{"formula": "HfGeO4", "sg": "I41/a", "xc": "r2SCAN+rVV10", "bulk modulus [GPa]": 244, "measured": "bulk modulus 242 GPa (high-pressure angle-dispersive powder X-ray diffraction)"}
{"formula": "Sr2AlO4", "sg": "I4/mmm", "xc": "r2SCAN", "D_calc [g/cm^3]": 4.91, "formation energy with respect to competing phases [meV per atom]": 60, "cohesive energy [eV/atom]": 5.56, "DOS at EF [per eV per atom]": 0.32}
{"formula": "MnRuGa2", "sg": "P4/mmm", "xc": "r2SCAN", "magnetic moment [μB/atom]": 0.00}
{"formula": "Th2Fe17", "sg": "R-3m", "xc": "r2SCAN+DMFT at 600 K with a fixed double counting", "percentage of magnetic-ion-derived states at the poorer edge of the DMFT gap Eg, reported as 0 if Eg is zero or set by a wide band [%]": 0.00, "average long-lived magnetic moment of the Fe atoms from DMFT [μB]": 1.25}
{"formula": "MgZnSi2P4", "sg": "I-4", "xc": "r2SCAN", "bulk modulus [GPa]": 86}
{"formula": "Y2Ru", "sg": "I4/mcm", "case": "(100)-oriented surface", "xc": "r2SCAN", "E_vac − EF [eV]": 2.37}
{"formula": "Sr2SnO4", "sg": "P42/ncm", "xc": "HSE06", "magnetic moment [μB/atom]": 0.00}
{"formula": "monoclinic VO2", "sg": "P21/c", "xc": "r2SCAN+U", "D_calc [g/cm^3]": 4.66, "formation energy with respect to competing phases [meV per atom]": -17, "measured": "density 4.65 g/cm³ (monoclinic, X-ray density)"}
{"formula": "mcconnellite (CuCrO2)", "xc": "r2SCAN+U", "bulk modulus [GPa]": 170, "measured": "bulk modulus 156 GPa (3-layer polytype, powder, synchrotron XRD in diamond anvil cell)"}
{"formula": "NbV3O8", "sg": "Cmmm", "xc": "HSE06", "remark": "the magnetic order is undecided", "largest local moment [μB]": 1.50, "magnetization [T]": 0.38, "magnetic energy difference ΔE = E_other − EFM (lowest-energy other order) [meV per magnetic atom]": 1}
{"formula": "Cu2BeSiS4", "sg": "I-42m", "xc": "r2SCAN", "V/N [Å³ per atom]": 16.6}
{"formula": "Ti2O(PO4)2·2H2O", "sg": "P-1", "xc": "r2SCAN+rVV10", "formation energy from the elements [eV/atom]": -2.33}
{"formula": "Fe6AlGe", "sg": "P4/mmm", "xc": "r2SCAN", "D_calc [g/cm^3]": 7.44, "formation energy with respect to competing phases [meV per atom]": 5, "cohesive energy [eV/atom]": 4.56, "DOS at EF [per eV per atom]": 0.43}
{"formula": "CaNi2SiAs", "sg": "I4mm", "xc": "r2SCAN", "V/N [Å³ per atom]": 15.6}
{"formula": "KFe2S3", "sg": "Cmcm", "xc": "r2SCAN", "magnetic moment [μB/atom]": 0.00}
{"formula": "LiMnAlF6", "sg": "P-31c", "xc": "r2SCAN+rVV10", "magnetic moment [μB/atom]": 0.00}
{"formula": "Sr2Al2SiO7", "sg": "P21", "xc": "the RPA on the volume (on r2SCAN's orbitals)", "V_RPA [Å³ per atom]": 13.53}
{"formula": "BaNi2(AsO4)2", "sg": "R-3", "xc": "r2SCAN+U", "bulk modulus [GPa]": 70}
{"formula": "ReTc3", "sg": "P63/mmc", "xc": "r2SCAN", "D_calc [g/cm^3]": 13.91, "formation energy with respect to competing phases [meV per atom]": 11, "cohesive energy [eV/atom]": 6.53, "DOS at EF [per eV per atom]": 0.90}
{"formula": "LaTi6O12", "sg": "C2/m", "case": "(10-1)-oriented surface", "xc": "r2SCAN", "E_vac − EF [eV]": 2.94}
{"formula": "SrS2", "sg": "I4/mcm", "xc": "AFQMC on cohesion (with the RPA's size correction)", "AFQMC cohesive energy [eV/atom]": 4.24, "relative correlation contribution to the cohesive energy [%]": 37}
{"formula": "KBiS2", "sg": "R-3m", "case": "(10-17)-oriented surface", "xc": "r2SCAN", "surface formation energy [J/m^2]": 0.34}
{"formula": "BeZnSi2P4", "sg": "I-4", "xc": "LAK", "magnetic moment [μB/atom]": 0.00}
{"formula": "SrCu6As4", "sg": "P-6m2", "xc": "r2SCAN", "bulk modulus [GPa]": 98}
{"formula": "SrAlSiH", "sg": "P3m1", "xc": "diffusion Monte Carlo on cohesion (with LDA's fixed nodes, against r2SCAN)", "DMC correction to the cohesive energy [eV/atom]": -0.13}
{"formula": "Ga4GeSb2Te", "sg": "I-42m", "xc": "r2SCAN+rVV10", "D_calc [g/cm^3]": 5.49, "formation energy with respect to competing phases [meV per atom]": 5, "cohesive energy [eV/atom]": 3.25}
{"formula": "BaSrNI", "sg": "R-3m", "case": "(01-15) surface", "xc": "r2SCAN+rVV10", "surface formation energy [J/m^2]": 0.47}
{"formula": "MnNi2", "sg": "I41/amd", "xc": "r2SCAN", "remark": "the magnetic order is undecided", "magnetic moment [μB/atom]": 1.63}
{"formula": "HgCd3Te4", "sg": "P-43m", "xc": "r2SCAN+rVV10", "formation energy from the elements [eV/atom]": -0.42}
{"formula": "Sc3NiC4", "sg": "Immm", "xc": "r2SCAN", "bulk modulus [GPa]": 185}
{"formula": "InGaN2", "sg": "I-42d", "case": "(102)-oriented surface", "xc": "r2SCAN+rVV10", "IP [eV]": 5.61}
{"formula": "KCu2NbS4", "sg": "Ama2", "xc": "HSE06", "theoretical lowest direct bandgap [eV]": 2.73}